Calculated properties

Crystal  Symmetry  Case  experiment  Method  Remark  Result
AuGaAl  No. 119  neutral Ga-on-Au antisite, (001)-oriented, in-plane biaxial strain of +4.5%, supercell size 24 atoms  -  PBEsol  -  mean density of states in a window of roughly ±0.4 eV centred on EF 0.296 states/eV per atom
2H-WS2  P63/mmc  sheet, 1 layer  WS2 (R3m): ionisation energy = 5.74 eV (film, 1 layer)  LAK  -  ionisation energy 5.92 eV
NiPdGe2  No. 31  (100)-oriented surface, 5.3-Å-thick slab  -  r²SCAN  -  E_surf 1.26 J/m^2
rubidium iron molybdate (RbFeMo2O8)  No. 164  (10-10)-oriented surface, 4.9-Å-thick slab  -  PBEsol+U  -  max. atomic spin moment ms 3.089 Bohr magnetons
rocksalt potassium fluoride  -  (110)-oriented surface, 16.9-Å-thick slab  -  r²SCAN+rVV10  doubtful: it includes the strain energy of another functional's geometry  E_surf 0.55 J/m^2
K2PdAs2  Cmcm  (100) surface, 6.6 Å film  -  r²SCAN  doubtful: it includes the strain energy of another functional's geometry  E_surf 0.23 J/m^2
Cu3Au-type TiPt3  -  (111)-oriented surface, 6.8-Å-thick slab  work function = 5.02 eV (single crystal, (111) face, ultraviolet photoelectron spectroscopy)  PBE  -  workfunction 5.15 eV
ordered GeTe0.5Se0.5  No. 160  (11-20)-oriented surface, 10.1-Å-thick slab  -  HSE06  -  ionisation energy 5.03 eV
rutile vanadium dioxide  No. 136  (001)-oriented surface, 4.3-Å-thick slab  VO2 (P21/c): work function = 4.81 eV  PBE  -  workfunction 4.93 eV
VNbO4  No. 109  (110)-oriented surface, 9.4-Å-thick slab  -  HSE06  -  max. atomic spin moment ms 1.494 Bohr magnetons
ordered BiTa0.5Nb0.5O4  No. 6  -  -  SevenNet-0 (machine-learned potential)  -  V/N 14.8 Å³/atom
WMoSe2Te2  P3m1  neutral Mo-on-Se antisite (next to 3 Mo), 24-atom cell, from the pure elements  -  PET-OMat-S (machine-learned potential)  doubtful: it includes the strain energy of another functional's geometry  formation energy E_f 4.76 eV
B2 AgSc  No. 221  (110)-oriented surface, 9.6-Å-thick slab  -  PBEsol  -  average distance from each atom to its closest neighbor 2.829 Å; extent of the slab's atomic coordinates along the surface normal 7.230 Å; shortest interatomic contact 2.809 Å
Pd5CdAs  No. 123  neutral Pd-on-As antisite, 28 atoms per supercell, pure elements as reference  -  PET-MAD-S 1.6 (machine-learned potential)  -  formation energy E_f 3.27 eV
PdTeSe  No. 198  -  -  r²SCAN+rVV10  doubtful: it includes the strain energy of another functional's geometry  alloy formation enthalpy from the Pa-3 parent compounds PdTe2 and PdSe2 -4.012 meV per atom
ordered PtGe0.5Si0.5  No. 11  -  -  PBEsol  -  E_f -0.62 eV per atom